Simulation summary

B2 CdSm | DFT (PBEsol) | unit cell dimension a 3.813 Å | density 7.872 g/cc | average nearest-neighbour interatomic distance 3.302 Å; vs experiment: a = 3.771 Å (diffraction)
Al2PBi [No. 166], ε_biax = +2.4% in the (0001) plane | DFT (PBEsol) | unit cell dimension a 3.779 Å | unit-cell edge length c 20.31 Å | density 5.830 g/cc | average nearest-neighbour interatomic distance 2.665 Å | shortest Bi nearest-neighbour distance 2.998 Å | distance from bismuth to the furthest atom in its first coordination sphere 2.998 Å